DFT results

Formula & Symmetry & Case & measured & Theory & Remark & Average volume per atom [A^3/atom] \\
\hline
RbBiO2 & C2/c & - & - & SevenNet-0 (machine-learned potential) & - & 23.0 \\
Co₃Ag₃O₄ & R-3m, No. 166 & - & - & PBEsol & not the ground state; doubtful & 13.7 \\
MgLu3N & Pm-3m & - & - & MACE-MPA-0 (machine-learned potential) & - & 21.0 \\
Ti₄SnGeAs₂Te₄ & I-42m, No. 121 & at 3 GPa & - & LDA & - & 18.9 \\
Ta₂Co & I4/mcm, No. 140 & -1% biaxial strain in the (001) plane & unstrained Ta2Co (I4/mcm): volume = 15.49 Å³/atom (diffraction) & PBEsol & - & 14.9 \\
ordered W₀.₂₅Mo₀.₇₅C & Pmm2, No. 25 & - & - & HSE06 & - & 10.2 \\
tetradymite-type Sb₂SeTe₂ & R-3m, No. 166 & - & volume = 30.32 Å³/atom (302 K, diffraction) & r2SCAN+rVV10 & - & 31.0 \\
Ag₂Al₂Se₂TeS & P1, No. 1 & - & - & MACE-MPA-0 (machine-learned potential) & - & 25.9 \\
Cu₃Sc₂AlO₆ & C2/m, No. 12 & - & - & r²SCAN & - & 11.8 \\
VPdNi₂Ge₂ & P4mm, No. 99 & - & - & PBEsol & - & 13.1 \\
alpha-magnesium antimonide & - & - & volume = 26.18 Å³/atom (diffraction) & PBEsol & - & 25.7 \\
CdO (cadmium oxide) & Cmc2₁, No. 36 & - & CdO (Fm-3m): volume = 12.94 Å³/atom (diffraction) & r²SCAN & - & 16.5 \\
ordered Mg₀.₅Cd₀.₅O & R-3m, No. 166 & - & - & LDA & - & 11.0 \\
Ba₄SbI₅ & C2/m, No. 12 & - & - & PET-OMat-S (machine-learned potential) & - & 53.8 \\
In3Ga3Al2P8 & R3m & - & - & r²SCAN & - & 22.3 \\
Ca₃PbF₈ & Pm-3m, No. 221 & - & - & PBEsol & - & 14.3 \\
Y₂HfInN & P4/mmm, No. 123 & - & - & r2SCAN+rVV10 & - & 20.5 \\
CaGa2Al2 & P4/nmm & - & CaGa2Al2 (I4/mmm): volume = 20.16 Å³/atom (diffraction) & r2SCAN+SOC & - & 20.1 \\
Cu₂SiSe₃ & Cmc2₁, No. 36 & - & - & PBEsol & - & 20.3 \\
MgFeGa & I4mm, No. 107 & - & - & r²SCAN & not the ground state; doubtful & 15.6 \\
FrKF2 & R-3m & -3.6% biaxial strain in the (0001) plane & - & r²SCAN & - & 22.9 \\
TlGaS₂ (thallium gallium disulfide) & I4/mcm, No. 140 & - & - & mBEEF & - & 27.0 \\
Mg₂CdO₃ & P-3m1, No. 164 & at 2 GPa & - & vdW-DF3-opt1 & - & 10.4 \\
Nb₂Sn & Fmmm, No. 69 & - & - & AM05 & - & 18.7 \\
Pb₂TiS₃Se₃ & P3m1, No. 156 & - & - & optPBE-vdW & - & 25.5 \\
La₄N₂Te₃ & C2/c, No. 15 & - & - & PBEsol & - & 27.8 \\
rocksalt aluminum nitride & - & +0.5% biaxial strain in the (001) plane & unstrained AlN (P63mc): volume = 10.43 Å³/atom (diffraction) & PBEsol & - & 8.4 \\
Ti₅Te & Cmmm, No. 65 & at 8 GPa & - & optB88-vdW & - & 16.5 \\
Cu3AsTe4 & I-42m & +2% uniaxial strain along [100] & - & r²SCAN & - & 26.6 \\
beta-beryllium oxide & - & +2.4% biaxial strain in the (100) plane & unstrained BeO (P42/mnm): volume = 6.97 Å³/atom (diffraction) & PBEsol+D3(BJ) & - & 7.2 \\
RbNaPtC₂ & P3m1, No. 156 & - & - & r2SCANh & - & 23.1 \\
MoCo & P4/mmm, No. 123 & +2% biaxial strain in the (001) plane & - & TPSS & - & 13.0 \\